6H-PbI2, 2D form, number of layers: 3 by PBE+D3(BJ) → energy of cleavage 0.20 J/m²
CaBaS2 in R-3m, (11-20) surface, 8.5 Å film by PBEsol → calculated direct gap Eg,dir 2.221 eV
InSbSe2Te, 2D form by HSEsol (remark: doubtful) → electron affinity χ 4.60 eV
Mo2Se3Te in Cm, #8, 2D form, 1-layer slab by PBE (remark: doubtful) → valence band maximum below the vacuum level 4.91 eV
WMoTe4 in P21/m, #11 by rVV10 → mean density of states in a window of roughly ±0.4 eV centred on EF 0.326 states/eV per atom
Ge2BiSbTe5 in Cm, #8, (010)-oriented surface, 6.2 Å thick film by PBEsol → calculated direct gap Eg,dir 0.839 eV
CaGaGeH in P3m1, #156 by LAK → calculated direct gap Eg,dir 1.703 eV
Na2TaNbO6 in P4/m, #83 by MACE-MPA-0 (machine-learned potential) → formation enthalpy -2.69 eV/atom
Sc7InN8 in C2/m, #12, neutral Sc vacancy (site 4 of 4), 32-atom supercell by r2SCAN (remark: doubtful: the moment doesn't fit the electron count, so bands are partly filled on this k-mesh) → total spin magnetic moment of the cell 1.25 μB, largest atomic spin magnetic moment 0.202 μB
rock salt LiH, (001)-oriented surface, 4.0 Å thick film by revPBE → calculated direct gap Eg,dir 3.903 eV
wurtzite AlN, (10-10)-oriented surface, 5.4 Å thick film by HSEsol → calculated direct gap Eg,dir 3.789 eV; vs experimental value: bulk AlN (P63mc): band gap = 6.1 eV (direct)
Bi4S3Se3 in C2/m, sheet, 2 layers by r2SCAN+D3(BJ) → valence band maximum below the vacuum level 5.97 eV
WMo3S5Se3 in Pm, #6 by optB88-vdW → formation enthalpy -0.93 eV/atom
ZrSSe in Imma, #74, (110)-oriented surface, 5.3 Å thick film by HSE06@PBE → valence band maximum below the vacuum level 6.29 eV
Hf2SiGeO8 in Immm by PBE → me* 0.39 m_0
Ti3O2 in R-3c, #167, (10-11)-oriented surface, 4.2 Å thick film by r2SCAN → vacuum work function 2.93 eV
rock salt CsCl in Fm-3m, #225, (001)-oriented surface, 10.6 Å thick film by r2SCAN → electron affinity χ 0.71 eV
SnHfGe2O8 in P2 by PBEsol (remark: doubtful) → hole eff. mass (directional harmonic avg.) 1.962 m_0
SnSi2Ge3 in P3m1 by PBEsol → a-axis length 4.055 Å, unit cell dimension c 9.968 Å, volumetric mass density 4.595 g/cm3, avg. NN distance rNN 2.437 Å, minimum pair distance r_min (H atoms omitted) 2.391 Å
antifluorite Rb2S in Fm-3m, #225, (111)-oriented surface, 9.0 Å thick film by r2SCAN → surface energy σ 0.18 J/m²
Sn2CGe in P3m1, (11-20) surface, 7.9 Å film by PBEsol → calculated direct gap Eg,dir 0.597 eV
hexagonal ZnTe in P63mc, #186, (10-10)-oriented surface, 11.3 Å thick film by HSE06@PBE → calculated direct gap Eg,dir 2.396 eV; vs experimental value: ZnTe (P63mc): band gap = 2.3 eV (nanostructure, micro-photoluminescence of single nanowires at room temperature)
Ga2AlP3 in P3m1, neutral Ga vacancy (site 3 of 4), 48-atom cell by MS2 → largest atomic spin magnetic moment 0.203 μB
In2GaAl3P6 in P31m by PET-MAD-S 1.6 (machine-learned potential) → polycrystalline shear modulus in the Voigt-Reuss-Hill approximation 40.91 GPa, E_VRH 103.9 GPa, ω_max(Γ) of the simulation cell 412.8 cm⁻¹, excess enthalpy over a mechanical mixture of P3m1 InAlP2 and P3m1 GaAlP2 -4.993 meV/atom, Poisson's ratio from the Hill-averaged bulk and shear moduli 0.269, hardness (Vickers, empirical estimate) 6.177 GPa
Al6P5As in P3m1, #156 by PBEsol → a-axis length 3.893 Å, unit cell dimension c 19.07 Å
wurtzite GaAs in P63mc, #186, (11-20)-oriented surface, 8.0 Å thick film by HSE06@PBE → calculated direct gap Eg,dir 2.179 eV; vs experimental value: bulk GaAs (cubic, F-43m): band gap = 1.42 eV (direct)
KSbS2 in C2/c by PBE0@PBE → calculated direct gap Eg,dir 3.002 eV; vs experimental value: band gap = 1.67 eV (polycrystal, 300 K, database entry flagged as not calculated)
Tl4In3GaSe8 in P-42m by r2SCAN → me* 0.41 m_0
Ga3AlAs4 in Cm, #8, (010)-oriented surface, 6.1 Å thick film by PBEsol → calculated direct gap Eg,dir 0.883 eV; vs experimental value: Ga0.75Al0.25As (alloy, F-43m): band gap = 1.81 eV (film, 300 K, direct, reflectivity)
Ga3AsSb2 in P3m1, #156, neutral Ga on the Sb site (site 1 of 2), 24-atom supercell by LAK → mean density of states in a window of roughly ±0.4 eV centred on EF 0.183 states/eV per atom
Sn2S3Te in P3m1, Se substituting for Te, 1 in 4 by PET-OMat-S (machine-learned potential) (remark: doubtful: it includes the strain energy of another functional's geometry) → substitution energy -0.60 eV
Al4Hf2C5 in R-3m, neutral C vacancy (next to 6 Hf), 33-atom cell, from the pure elements by SevenNet-l3i5 (machine-learned potential) → E_f 1.44 eV